KNbWO6 in Imma / PBEsol / electron band mass: 0.77 m0
TaCoAl10 in R-3, (0001)-plane biaxial strain: -0.8% / EAM (force field) (remark: doubtful: it relaxed to a cell whose proportions differ from the given one's by over 8%) / V/N: 16.1 Å^3/atom
SnGeTe2 in Cm, +2.4% shear strain between [001] and [010] / HSE06 / theoretical electronic band gap: 0.34 eV
Pb2HfTiO6 in Fm-3m / LDA / electron band mass: 0.75 m0
Na2SbNbO6 in R-3 / PBEsol / theoretical density: 5.051 g/cc / average nearest-neighbor distance ⟨dNN⟩: 2.053 angstrom / cell parameter a: 5.480 angstrom / c: 13.53 angstrom / average distance from the Sb site to its 6 nearest neighbors: 1.982 angstrom
MgPbF6 in P4/mmm, under an applied pressure of 6 GPa / PW91 / electronic density of states near the Fermi level (within about 0.2 eV): 0.291 states/eV per atom
β-InGaO3, (010)-plane biaxial strain: +4.5% / PBEsol (remark: doubtful) / directionally averaged hole effective mass (harmonic mean): 5.023 m0
K4TiSe4 in P-43m / PBEsol / incompressibility: 18 GPa
FeI2 in P-3m1 / rev-vdW-DF2 / electronic density of states near the Fermi level (within about 0.2 eV): 1.105 states/eV per atom / mean Fermi speed: 1.005 10⁵ m/s / near-EF spin polarization: -96.90 % / largest single-site spin moment (m_max): 3.360 Bohr magnetons [experiment: ordered moment 3.7 μB (for Fe)]
Cs2AgYCl6 in Fm-3m, uniaxial ε_[001] = +4.5%, ε⊥ = 0 / HSE06@PBE / theoretical smallest valence-to-conduction band gap at the same k-point: 5.765 eV
Zr3Ge3N8 in Imm2 / MACE-MPA-0+D3(BJ) (machine-learned potential) / Voigt–Reuss–Hill shear modulus: 63.13 GPa / Hill-averaged Young's modulus: 168.1 GPa / polycrystalline Poisson's ratio ν (Hill average): 0.331 / vL (polycrystal): 6.508 km s⁻¹ / transverse wave speed cT in a polycrystalline solid: 3.269 km s⁻¹ / Debye characteristic temperature from elastic data: 475.2 K
Hf3WGe3Si5 in P2 / r2SCAN / electronic density of states near the Fermi level (within about 0.4 eV): 0.260 states/eV per atom
CsCl-type LiCl / LDA / ΔHf: -1.76 eV/atom [experiment: LiCl (Fm-3m): formation enthalpy -2.117 eV/atom (298 K)]
In2AlN3 in P-3m1, under an applied pressure of 2 GPa / r2SCAN / V/N: 11.1 Å^3/atom
ZrTi3Si4 in Pmmm, uniaxially strained by +1% along [100] / LDA / electronic density of states near the Fermi level (within about 0.2 eV): 0.572 states/eV per atom
LaLuAl2O6 in P4/mmm / PBE / ΔHf: -3.22 eV/atom